Cr2Mn3Al in P4/mmm
functional: HSEsol
remark: without LO-TO splitting
highest phonon wavenumber at q = 0 (without LO–TO splitting): 449 cm^-1

SrAu2Si2 in #139, in the unit cell of SrCu2Si2
functional: PBEsol
c-axis resistivity–mean free path product: 11.59 10⁻¹⁶ Ω m²

Ca3AsFBr2 in #123
functional: r2SCAN
lowest optical-branch frequency at the BZ center (negative for an imaginary mode): -198.6 cm^-1
average electronic part of the relative permittivity: 4.137
polarization-averaged long-wavelength refractive index: 2.034
birefringence Δn (ne − no): 0.115

CaHfBi2 in #12
functional: LDA
DOS within ~0.4 eV of EF: 0.311 states/eV per atom

TaPt6Sn in P4/mmm
functional: r2SCAN
atomic volume: 16.0 Å3/atom

rock-salt LaP in Fm-3m
functional: r2SCAN
a-axis lattice constant: 6.066 angstrom
density ρ: 5.055 g cm⁻³
average nearest-neighbour interatomic distance: 3.033 angstrom
average distance d_avg from La to the 6 nearest atoms: 3.033 angstrom
experiment: a = 6.02 Å (cubic), density = 5.22 g/cm³

MnAu4 in #87
functional: PBEsol+DMFT
largest screened d-shell local moment in the paramagnetic phase: 3.942 μ_B
largest equal-time local magnetic moment of any d shell: 4.023 μ_B

ZrSe2Cl2 in #2
functional: r2SCAN+D3(BJ)
remark: without LO-TO splitting
highest phonon wavenumber at q = 0 (without LO–TO splitting): 328 cm^-1

KAuO2 in #63, -0.75% equibiaxial strain in (001)
functional: optPBE-vdW
atomic volume: 19.2 Å3/atom
experiment: unstrained KAuO2 (Pmmm): volume = 15.75 Å³/atom (diffraction)

CdS in #186
functional: HSE06
calculated bandgap: 2.16 eV
experiment: CdS (cubic, F-43m): band gap = 2.5 eV (298 K)

ordered Cd0.5Hg0.25Mg0.25Se in #25
functional: PBEsol
remark: doubtful
hole effective mass mh* harmonically averaged over directions: 0.158 m_0

SnGeO4 in Cmmm, +3% biaxial strain in the (001) plane
functional: HSE06
calculated direct band gap: 2.606 eV